Calculated properties

orthorhombic CaCl2 [Pnnm] was studied in PBEsol, where its shear modulus (Hill average) equals 12.43 GPa, its Young's modulus (Hill average) equals 31.38 GPa, its Poisson's ratio (Hill average) equals 0.262, its longitudinal speed of sound in a polycrystal equals 4.138 km/s and its transverse speed of sound in a polycrystal equals 2.350 km/s.
In the lab, Ni3Fe (Pm-3m) shows a C11 of 250.8 GPa (rectangular parallelepiped resonance), a C12 of 148 GPa (298 K) and a C44 of 124 GPa (298 K). L12 Ni3Fe [Pm-3m] was studied in MACE-MPA-0 (machine-learned potential), where its shear modulus (Hill average) equals 103.2 GPa, its Young's modulus (Hill average) equals 266.4 GPa, its elastic constant C11 equals 307.7 GPa, its elastic constant C12 equals 164.3 GPa and its elastic constant C44 equals 131.7 GPa.
B4 Ge1 [R3̄m] was studied in MACE-MPA-0 (machine-learned potential), where its shear modulus (Hill average) equals 67.53 GPa, its Young's modulus (Hill average) equals 178.4 GPa, its elastic constant C11 equals 302.3 GPa, its elastic constant C12 equals 149.2 GPa, its elastic constant C13 equals 69.72 GPa and its elastic constant C33 equals 318.2 GPa.
C1 Ge1 Sn2 [R3m] was studied in PET-OMAD-S (machine-learned potential), where its shear modulus (Hill average) equals 33.98 GPa, its Young's modulus (Hill average) equals 88.29 GPa, its elastic constant C11 equals 110.6 GPa, its elastic constant C12 equals 46.96 GPa, its elastic constant C13 equals 49.01 GPa and its elastic constant C33 equals 156.7 GPa.
iron palladium [R3̄m] was studied in PET-OMat-S (machine-learned potential), where its shear modulus (Hill average) equals 62.05 GPa, its Young's modulus (Hill average) equals 164.7 GPa, its energy relative to the P3m1 structure equals -8.77 meV/atom, its Poisson's ratio (Hill average) equals 0.327, its longitudinal speed of sound in a polycrystal equals 4.984 km/s and its transverse speed of sound in a polycrystal equals 2.529 km/s.
Experimentally, SnO2 (P42/mnm) has a shear modulus of 101.8 GPa (cassiterite (rutile structure), 298 K, isotropic average) and a Young's modulus of 263 GPa (298 K). Within PET-MAD-S 1.6 (machine-learned potential), cassiterite (tin(IV) oxide) is found to have a shear modulus (Hill average) of 98.51 GPa and a Young's modulus (Hill average) of 254.1 GPa.
Within SevenNet-l3i5+D3(BJ) (machine-learned potential), anti-Ruddlesden-Popper Sr4Sb2O [I4/mmm] is found to have a shear modulus (Hill average) of 20.00 GPa, a Young's modulus (Hill average) of 51.93 GPa, an elastic constant C11 of 76.32 GPa, an elastic constant C12 of 30.09 GPa, an elastic constant C13 of 25.48 GPa and an elastic constant C33 of 71.97 GPa.
Within optB88-vdW, MoSSe [P3m1] is found to have a shear modulus (Hill average) of 30.25 GPa, a Young's modulus (Hill average) of 75.26 GPa, an elastic constant C11 of 154.6 GPa, an elastic constant C12 of 6.65 GPa, an elastic constant C13 of 30.45 GPa and an elastic constant C33 of 47.84 GPa.
When GaAs (F-43m) is measured, the Young's modulus is 119 GPa (single crystal) and the Poisson's ratio is 0.25. When GaAs (phase not stated) is measured, the shear modulus is 46.6 GPa (isotropic average). B1 gallium monoarsenide was studied in GFN1-xTB (tight binding), where its shear modulus (Hill average) equals 19.30 GPa, its Young's modulus (Hill average) equals 52.92 GPa, its elastic constant C11 equals 111.9 GPa, its elastic constant C12 equals 46.49 GPa, its elastic constant C44 equals 13.37 GPa and its Poisson's ratio (Hill average) equals 0.371.
Al2 In1 N6 Sc3 [P3m1] was studied in PET-MAD-S 1.6 (machine-learned potential), where its shear modulus (Hill average) equals 60.80 GPa, its Young's modulus (Hill average) equals 161.8 GPa, its elastic constant C11 equals 248.8 GPa, its elastic constant C12 equals 115.3 GPa, its elastic constant C13 equals 123.0 GPa and its elastic constant C33 equals 218.6 GPa.
Within rigid-ion Morse (force field), ordered Sn₀.₂₅Si₀.₇₅O₂ [C2] is found to have a shear modulus (Hill average) of 21.63 GPa, a Young's modulus (Hill average) of 37.64 GPa, a Poisson's ratio (Hill average) of -0.130, a longitudinal speed of sound in a polycrystal of 3.537 km/s, a transverse speed of sound in a polycrystal of 2.641 km/s and an elastic Debye temperature of 344.4 K.
Co1 Ir1 Ni2 Si8 [P2/m] was studied in SevenNet-l3i5 (machine-learned potential), where its shear modulus (Hill average) equals 24.70 GPa, its Young's modulus (Hill average) equals 70.28 GPa, its Poisson's ratio (Hill average) equals 0.422, its longitudinal speed of sound in a polycrystal equals 5.540 km/s, its transverse speed of sound in a polycrystal equals 2.031 km/s and its elastic Debye temperature equals 286.9 K.
Within PET-OMat-S (machine-learned potential), B2 VRu is found to have a shear modulus (Hill average) of 68.56 GPa, a Young's modulus (Hill average) of 186.8 GPa, an elastic constant C11 of 285.0 GPa, an elastic constant C12 of 197.5 GPa, an elastic constant C44 of 92.66 GPa and a Poisson's ratio (Hill average) of 0.363.
Within MACE-MPA-0 (machine-learned potential), Ag1 Co1 Ru2 [Pmmm] is found to have a shear modulus (Hill average) of 67.52 GPa, a Young's modulus (Hill average) of 179.7 GPa, a Poisson's ratio (Hill average) of 0.331, a longitudinal speed of sound in a polycrystal of 4.974 km/s, a transverse speed of sound in a polycrystal of 2.500 km/s and an elastic Debye temperature of 344.9 K.
Al1 As3 Ga1 In1 [P3m1] was studied in PET-OMAD-S (machine-learned potential), where its shear modulus (Hill average) equals 30.52 GPa, its Young's modulus (Hill average) equals 78.24 GPa, its elastic constant C11 equals 101.0 GPa, its elastic constant C12 equals 42.43 GPa, its elastic constant C13 equals 31.26 GPa and its elastic constant C33 equals 126.7 GPa.
Within PET-MAD-S 1.6 (machine-learned potential), ordered Sn₁.₅Ge₀.₅C [I4̄m2] is found to have a shear modulus (Hill average) of 16.98 GPa, a Young's modulus (Hill average) of 47.53 GPa, an elastic constant C11 of 158.5 GPa, an elastic constant C12 of 29.02 GPa, an elastic constant C13 of 52.26 GPa and an elastic constant C33 of 128.7 GPa.
When Ni (A1 (fcc), Fm-3m) is measured, the Poisson's ratio is 0.304. When Ni (Fm-3m) is measured, the Young's modulus is 207 GPa and the longitudinal speed of sound is 5608 m/s, or 5.608 km/s (293 K, unmagnetised, soft). When Ni (fcc, Fm-3m) is measured, the shear modulus is 75 GPa and the transverse speed of sound is 3080 m/s, or 3.08 km/s. Within SevenNet-0 (machine-learned potential), hcp nickel is found to have a shear modulus (Hill average) of 85.51 GPa, a Young's modulus (Hill average) of 226.6 GPa, an energy relative to the fcc structure of 2.84 meV/atom, a Poisson's ratio (Hill average) of 0.325, a longitudinal speed of sound in a polycrystal of 6.044 km/s and a transverse speed of sound in a polycrystal of 3.078 km/s.
Within PET-OMAD-S (machine-learned potential), CuAu-ordered Ga₀.₅Al₀.₅As is found to have a shear modulus (Hill average) of 36.58 GPa, a Young's modulus (Hill average) of 92.46 GPa, a Poisson's ratio (Hill average) of 0.264, a Vickers hardness (empirical estimate) of 5.524 GPa, a longitudinal speed of sound in a polycrystal of 5.042 km/s and a transverse speed of sound in a polycrystal of 2.857 km/s.
cubic strontium tin oxide was studied in PBEsol, where its shear modulus (Hill average) equals 93.99 GPa, its Young's modulus (Hill average) equals 235.0 GPa, its elastic constant C11 equals 306.7 GPa, its elastic constant C12 equals 81.81 GPa and its elastic constant C44 equals 83.36 GPa.
Within PET-MAD-S 1.6 (machine-learned potential), ordered InP₀.₅As₀.₅ [P4̄m2] is found to have a shear modulus (Hill average) of 26.87 GPa, a Young's modulus (Hill average) of 70.16 GPa, an elastic constant C11 of 102.4 GPa, an elastic constant C12 of 29.18 GPa, an elastic constant C13 of 49.09 GPa and an elastic constant C33 of 81.99 GPa.
Within PBEsol, ordered GaSb₀.₇₅P₀.₂₅ [P4̄3m] (in the unit cell of In₄Sb₃P) is found to have a shear modulus (Hill average) of 24.57 GPa, a Young's modulus (Hill average) of 50.68 GPa, an elastic constant C11 of 45.59 GPa, an elastic constant C12 of 4.23 GPa, an elastic constant C44 of 27.57 GPa and a Poisson's ratio (Hill average) of 0.031.
Co1 Ir1 O6 Sr3 [R3̄c] was studied in CHGNet 0.3.0 (machine-learned potential), where its shear modulus (Hill average) equals 29.97 GPa, its Young's modulus (Hill average) equals 80.88 GPa, its elastic constant C11 equals 130.2 GPa, its elastic constant C12 equals 71.40 GPa, its elastic constant C13 equals 64.03 GPa and its elastic constant C33 equals 146.7 GPa.
In experiments on HgS (F-43m), the C44 is 26.4 GPa (cubic). In experiments on HgS (cinnabar, P3121), the transverse speed of sound is 1.27 km/s. In experiments on HgS (phase not stated), the Debye temperature is 152 K (calorimetric, extrapolated to 0 K). beta-mercury(II) sulfide [F4̄3m] was studied in PBE, where its shear modulus (Hill average) equals 11.95 GPa, its Young's modulus (Hill average) equals 33.37 GPa, its elastic constant C44 equals 19.34 GPa, its transverse speed of sound in a polycrystal equals 1.295 km/s and its elastic Debye temperature equals 145.2 K.
Within MACE-MPA-0 (machine-learned potential), NiSi2 [Fm-3m] is found to have a shear modulus (Hill average) of 49.87 GPa, a Young's modulus (Hill average) of 135.8 GPa, an elastic constant C11 of 219.6 GPa, an elastic constant C12 of 135.8 GPa and an elastic constant C44 of 55.99 GPa.